First-principles data

CsAgS3(001) in C2/c, 10.3 Å thick by SCAN+rVV10 (remark: doubtful: it includes the strain energy of another functional's geometry) → surface energy 0.2 J/m2
Sr4CaZn in P4/mmm by GGA-PBEsol → elastic constant C33 24.52 GPa, elastic constant C44 12.37 GPa, Poisson's ratio (Hill average) 0.239, longitudinal speed of sound in a polycrystal 3.173 km/s, transverse speed of sound in a polycrystal 1.858 km/s, elastic Debye temperature 177.0 K
WPdNi2Ge2 in P4mm, neutral antisite Pd on the Ni sublattice, 24-atom simulation cell by r²SCAN → density of states within about 0.4 eV of the Fermi level 0.654 states/eV per atom
Mg4AuSn in R-3m, neutral Au interstitial, 24-atom cell, from the pure elements by rMS-RPBEl (remark: doubtful: it includes the strain energy of another functional's geometry) → formation energy -1.0 eV
In8N4P2SbAs in P1 by SOGGA → theoretical band gap 0.0 eV
Ti2TaSn(110) in P4/mmm, 7.2 Å thick by mBEEF → work function 4.5 eV
Zr2Co2Au in P4/mbm by r²SCAN → formation energy -0.3 eV/atom
Ca3RuO6 in R-3, substitutional N impurity at the O site (site 2 of 2), 1/24 substitution by r²SCAN → lattice constant a 9.337 Å, lattice constant c 10.87 Å, mean distance from the doped site to its nearest neighbour 1.690 Å, change in volume per atom 0.359 %
Cu2V2O7 in Fdd2, (010) surface, 15.2 Å film by PBEsol+DMFT (remark: not the ground state; doubtful: the run may have ended in a false, metastable or unconverged electronic or spin state) → theoretical band gap 2.4 eV; vs observed: bulk Cu2V2O7 (Fdd2): band gap = 2.13 eV (powder, diffuse reflectance)
Cu2HgSiSe4 in Pmn21, substitutional Fe impurity at the Si site, 1/4 substitution by LDA (remark: doubtful: it includes the strain energy of another functional's geometry) → substitution energy 1.4 eV
RbBrF6 (rubidium hexafluoridobromate(V)) in R-3m by r2SCANh → theoretical band gap 5.1 eV
BeLa3LuS7 in P63 by r²SCAN → lattice constant a 10.26 Å, lattice constant c 6.224 Å